With LDA, we obtain for silver indium ditelluride chalcopyrite a formation energy of -0.2 eV/atom. Measurements on it find a formation enthalpy of -123 kJ/mol.
With MACE-MPA-0 (machine-learned potential), we obtain for Ga$_2$Ni (space group P$\bar{3}$m1) (with the lattice vectors of NiAl$_2$) (remark: without LO-TO splitting) a highest zone-center phonon of 224 cm-1.
Calculations on VCl$_2$ (vanadous chloride) (space group Fm$\bar{3}$m) with GGA-PBE yield a theoretical band gap of 0.0 eV.
Calculations on wurtzite gallium mononitride (space group P6$_3$mc) ((11$\bar{2}$0) in-plane biaxial strain of +0.8%) with GGA-PBEsol (remark: doubtful) yield a mean in-plane stress, positive in tension of 2.821 GPa.
With GGA-PBEsol, we obtain for Rb (elemental rubidium) (space group Im$\bar{3}$m) (+2.4% biaxial strain in (111), no Poisson relaxation) a resistivity times mean free path, ρλ (in the basal plane) of 25.64 10⁻¹⁶ Ω m², a resistivity times mean free path, ρλ (along c) of 25.79 10⁻¹⁶ Ω m², an energy relative to the unstrained cell of 2.041 meV/atom and a mean in-plane stress, positive in tension of 0.153 GPa.
With HSE06@PBE, we obtain for defect chalcopyrite HgIn$_2$Te$_4$ (space group I$\bar{4}$) a theoretical smallest direct gap of 1.156 eV. As measured, HgIn2Te4 (I-4) has a band gap of 0.86 eV.
Calculations on 211 MAX phase AlCNb$_2$ ((10$\bar{1}$0) in-plane biaxial strain of -1.5%) with r²SCAN yield a volume of 14 Å³/atom.
With GGA-PBEsol, we obtain for cristobalite-type BPO4 (space group I-4) (+3% biaxial strain in the (100) plane, other dimensions held) a hole mass (harmonic mean over directions) of 3.867 m_e, an energy relative to the unstrained cell of 11.04 meV/atom and a mean in-plane stress, positive in tension of 5.545 GPa.
Calculations on LiH (space group Fm-3m) (at 5 GPa) with GW (G₀W₀@LDA) yield a theoretical band gap of 4.5 eV.
Calculations on WTaC2 (space group P3m1) with GGA-PBEsol yield a volume of 13 Å³/atom.
With GGA-PBEsol, we obtain for Li$_8$O$_3$S (space group Pm$\bar{3}$m) (remark: doubtful: the cell and its end members may not have kept one structure) an energy of mixing from Li2O and Li2S in the Fm-3m structure of 110.6 meV/atom.
Calculations on Cu$_2$Mg (space group P6/mmm) with GGA-PBEsol yield a resistivity times mean free path, ρλ (mean over directions) of 7.305 10⁻¹⁶ Ω m², a resistivity times mean free path, ρλ (in the basal plane) of 7.334 10⁻¹⁶ Ω m², a resistivity times mean free path, ρλ (along c) of 7.248 10⁻¹⁶ Ω m², a Poisson's ratio (Hill average) of 0.310, a longitudinal speed of sound in a polycrystal of 4.968 km/s and a transverse speed of sound in a polycrystal of 2.605 km/s.
Calculations on B1 hafnium(IV) carbide with r²SCAN yield a resistivity at 300 K of 13 μΩ cm. In the lab, it shows a resistivity of 37 μΩ cm (295 K, handbook value).
Calculations on rock-salt ScS (space group Fm-3m) (+1.6% uniaxial strain along [001]) with GGA-PBEsol (remark: doubtful) yield a resistivity from phonons at 300 K (in the basal plane) of 29.64 μΩ cm. Experimentally, unstrained ScS (Fm-3m) has a resistivity of 20 μΩ cm (300 K).
Calculations on layered lithium niobite (pressurized to 8 GPa) with GGA-PBEsol yield a theoretical smallest direct gap of 1.705 eV.
With LDA, we obtain for BInP$_2$ (space group R3m) a density of states within about 0.2 eV of the Fermi level of 0.102 states/eV per atom.